Calculated properties

formula	space group	case	method	remark	result	observed
zirconium fluoride	Imma, No. 74	-	the learned potential PET-MAD, at its own relaxed structure and not DFT's	-	volume after relaxation with a machine learning potential 12.50 A^3/atom; E_f (MLIP energies, MLIP-relaxed geometries) -4.012 eV atom⁻¹; energy relative to competing phases from a machine-learning potential at its own optimized geometries 43 meV atom⁻¹	ZrF4 (C2/c): formation enthalpy -1911 kJ/mol (298 K, fluorine bomb calorimetry); ZrF4 (P42/m): volume 12.04 Å³/atom (293 K, diffraction)
As2 Ni1 Zr2	P63/mmc, No. 194	-	r2SCAN	-	V/N 17.5 A^3/atom	-
Fe1 Ga2 Rh1	I4/mmm, No. 139	-	r2SCAN	-	formation enthalpy -0.36 eV atom⁻¹	-
Co2 Zn1	P-3m1, No. 164	(01-13) slab	r²SCAN+rVV10	-	WF 4.50 eV	-
Ni2Mo3O8	P63mc	-	HSE06	-	magnetization M 0.00 μB per atom	-
Ba3 Ir1 O5	Pnma, No. 62	-	r2SCAN	-	maximum local magnetic moment 1.11 μ_B; μ_0M_s 0.00 T; energetic preference for ferromagnetism over the lowest-lying alternative ordering -9 meV per magnetic atom	-
manganese sesquioxide	Pbcn, No. 60	-	r²SCAN+U	-	bulk modulus 167 GPa	Mn2O3 (Ia-3): bulk modulus 169.1 GPa (powder, synchrotron X-ray diffraction in a diamond anvil cell)
Gd2 Mo1 O5	P42/m, No. 84	-	r2SCAN	-	maximum local magnetic moment 6.84 μ_B; μ_0M_s 0.00 T; energetic preference for ferromagnetism over the lowest-lying alternative ordering -3 meV per magnetic atom	-
Ba2Ge2Bi	P4/mbm	-	r2SCAN	-	volumetric mass density 6.43 g/cc; energy above the lowest-energy combination of other phases 128 meV atom⁻¹; atomization energy per atom 3.51 eV atom⁻¹; N(E_F) 0.33 per eV per atom	-
Hf2Ni5N	P21/m	-	the learned potential PET-OMATPES, at its own relaxed structure and not DFT's	-	volume after relaxation with a machine learning potential 11.96 A^3/atom; E_f (MLIP energies, MLIP-relaxed geometries) -0.655 eV atom⁻¹; energy relative to competing phases from a machine-learning potential at its own optimized geometries 99 meV atom⁻¹	-
Sb3 Sr1 Zn1	P21/m, No. 11	-	r2SCAN	-	magnetization M 0.00 μB per atom	-
Fe3ScO6	C2/c	-	r²SCANh	-	calculated E_g^dir 2.99 eV; volumetric mass density 4.59 g/cc; energy above the lowest-energy combination of other phases 61 meV atom⁻¹	-
La3 N4 Zr1	P-1, No. 2	-	r2SCAN	-	volumetric mass density 7.09 g/cc; energy above the lowest-energy combination of other phases 20 meV atom⁻¹; atomization energy per atom 6.20 eV atom⁻¹; N(E_F) 0.19 per eV per atom	-
Cr1 Ru1 Te3	C2/m, No. 12	-	r²SCAN+rVV10	the magnetic order is undecided	maximum local magnetic moment 2.99 μ_B; μ_0M_s 0.25 T; Fermi-level spin polarization magnitude 39 %; energetic preference for ferromagnetism over the lowest-lying alternative ordering 0.0 meV per magnetic atom	-
Fe2 Lu3 Si3	Cmcm, No. 63	-	r²SCAN, for its lowest face	-	surface energy 1.28 J/m^2; Φ 3.04 eV	-
C1 Mn3 V3	Fd-3m, No. 227	-	r2SCAN	-	modulus of rigidity (G) 114 GPa; Young's modulus E 270 GPa	-
Mn1 N6 V11	Cm, No. 8	-	r2SCAN	the magnetic order is undecided	magnetization M 0.13 μB per atom	-
Ge1 Nb1 O4	I41md, No. 109	-	r2SCAN	-	formation enthalpy -2.26 eV atom⁻¹	-
CrCl	I4/mmm	-	r2SCAN	-	maximum local magnetic moment 4.15 μ_B; μ_0M_s 0.00 T; energetic preference for ferromagnetism over the lowest-lying alternative ordering -83 meV per magnetic atom	-
Pt1 Te4 Ti2	Cm, No. 8	-	r²SCAN+rVV10	-	formation enthalpy -0.75 eV atom⁻¹	-
pyrochlore La2Mo2O7	-	-	r2SCAN	-	magnetization M 0.36 μB per atom	-
Co1 Ru2 S6	P21/c, No. 14	-	r²SCAN+rVV10	-	maximum local magnetic moment 1.13 μ_B; μ_0M_s 0.09 T; Fermi-level spin polarization magnitude 98 %; energetic preference for ferromagnetism over the lowest-lying alternative ordering 25 meV per magnetic atom	-
LaMg2H7	P41212	-	r²SCANh	-	calculated band gap 3.59 eV	-
Ge3 N4 Zn3	P2, No. 3	-	r2SCAN	-	magnetization M 0.00 μB per atom	-
Mn1 O4 V2	I41/a, No. 88	-	r²SCAN+U	-	bulk modulus 175 GPa	-
Al3 Pt2 Si1	R3m, No. 160	-	r2SCAN	-	formation enthalpy -0.88 eV atom⁻¹	-
Cs1 O3 Sb1	R-3, No. 148	-	HSE06	-	calculated band gap 4.38 eV	-
wurtzite silver(I) bromide	-	-	r2SCAN	-	relative energy of the rock-salt structure -30 meV atom⁻¹	-
Au1 Ca4 Sb3	P21/m, No. 11	-	r2SCAN	-	volumetric mass density 5.05 g/cc; energy above the lowest-energy combination of other phases -5 meV atom⁻¹; atomization energy per atom 3.55 eV atom⁻¹	-
B4 Ce1 Co1	Cmmm, No. 65	-	r2SCAN	-	V/N 10.0 A^3/atom	-
La1 O5 Ru1 Si1	Pbam, No. 55	-	r²SCAN+rVV10	-	volumetric mass density 6.27 g/cc; energy above the lowest-energy combination of other phases 116 meV atom⁻¹; atomization energy per atom 6.42 eV atom⁻¹	-
Cs2 F6 K1 Sc1	Fm-3m, No. 225	(210) slab	r2SCAN	-	surface formation energy 0.42 J/m^2	-